Calculated properties

compound, symmetry, system, measured, method, remark, result
Sn2PbSi, R3m, "(11-20) surface, 6.7 Å film", -, GGA-PBEsol, -, surface energy γ 0.64 J/m2
MoSeS, P-3m1, -, "MoSeS (Janus 1H monolayer, P3m1): optical gap 1.75 eV (monolayer, 77 K, photoluminescence)", GFN1-xTB (tight binding), doubtful: it relaxed to a cell whose proportions differ from the given one's by over 8%, calculated largest eigenvalue gap in the neighborhood of the Fermi level 0.483 eV; calculated gap between the highest occupied and lowest unoccupied levels 0.483 eV
diamond cubic Si, Fd-3m, -, "band gap 1.12 eV (diamond cubic, 300 K, absorptance spectroscopy with Tauc analysis)", B3LYP, -, calculated electronic band gap 1.88 eV
LaRu2As2(100) slab, I4/mmm, thickness t = 8.4 Å, -, GGA-PBE, doubtful: it includes the strain energy of another functional's geometry, surface energy γ 1.27 J/m2
KCuNb2O6, R32, -, -, SevenNet-0 (machine-learned potential), -, heat of formation -2.08 eV per atom
Cd2STe, P3m1, -, -, HSE, -, calculated lowest direct band-gap energy E_dir 0.966 eV
VCoNiSi6(100) slab, I4mm, thickness t = 3.6 Å, -, r²SCAN, -, WF 4.59 eV
SnSi2, P3m1, -, -, MACE-MPA-0 (machine-learned potential), -, mean atomic volume 25.1 Å³/atom
Rh2Cu3Al5, Cm, -, -, MACE-MPA-0 (machine-learned potential), without LO-TO splitting, top zone-centre optical mode 372 cm-1
NiH, Fm-3m, "(001) surface, 7.4 Å film", -, GGA-PBE, -, film thickness t from the outermost nuclear positions 5.933 angstrom; shortest interatomic distance 1.788 angstrom
PtIn2, Fm-3m, -, -, r²SCAN, -, electronic DOS in a window of about ±0.4 eV centered on the Fermi energy 0.404 states/eV per atom
Zn3SSeTe, P3m1, "Sb_Se (site 1 of 2), 1 of 6 replaced", -, HSEsol, -, calculated largest eigenvalue gap in the neighborhood of the Fermi level 1.281 eV; calculated gap between the highest occupied and lowest unoccupied levels 0.000 eV